DFT results

According to MACE-MPA-0 (machine-learned potential), NaAgH₂O₂ in Pm, No. 6 (remark: doubtful: it relaxed to a cell whose proportions differ from the given one's by over 8%; without LO-TO splitting) has a top optical phonon of 3670 cm-1.

According to SevenNet-0 (machine-learned potential), Ti4CrFe2Co in R3m has a shear modulus (Hill average) of 37.39 GPa, a Young's modulus (Hill average) of 105.6 GPa, an elastic constant C11 of 257.8 GPa, an elastic constant C12 of 179.0 GPa, an elastic constant C13 of 180.9 GPa and an elastic constant C33 of 222.6 GPa.

According to PBEsol, NbFeCoSi in F-43m, No. 216 (-3% axial strain in the [110] direction) has a volume of 12.1 Å³/atom.

At the PBE+D3(BJ) level, Ga3AlB2P6 in P-6m2 shows a density of 3.458 g/cm³, a mean distance to the nearest neighbour of 2.188 Å, a lattice constant a of 3.680 Å, a lattice constant c of 18.16 Å and a mean distance from the P site to its 3 nearest neighbours of 2.205 Å.

In experiments on unstrained Mn3Sn0.5Ge0.5C (alloy, Pm-3m), the saturation moment per atom is 0.144 μB (1.8 K, isothermal magnetization M(H)). At the PBEsol level, ordered Mn₃Sn₀.₅Ge₀.₅C in P4/mmm, No. 123 ((001) plane strained biaxially by -4.5%) shows a net moment of 0.55 μB/atom.

At the r²SCAN level, K2MgVF7 in Imma shows a net moment of 0.18 μB/atom.

According to r²SCAN, AuInTe2 in R3m (remark: doubtful: it includes the strain energy of another functional's geometry) has an energy of formation of -0.27 eV/atom.

According to SevenNet-l3i5 (machine-learned potential), YGe2NbO8 in I-4 (+2% uniaxial strain along [100]) has a volume of 11.1 Å³/atom.

According to PBE, LaCoO₂Se in Pmm2, No. 25 (using the LaCoO₂S cell parameters) has a density of states within about 0.2 eV of the Fermi level of 0.572 states/eV per atom.

In experiments on BAs (F-43m), the volume is 13.63 Å³/atom (diffraction). According to LAK, w-BAs has a volume of 14.1 Å³/atom.

At the PBE+D3(BJ) level, a freestanding sheet of Sr₂CuO₂I₂ (isotropic in-plane strain of -0.5%) shows a work function of 5.96 eV.

According to r²SCAN, TaMo3N4 in P-3m1 has a density of states within about 0.2 eV of the Fermi level of 0.353 states/eV per atom.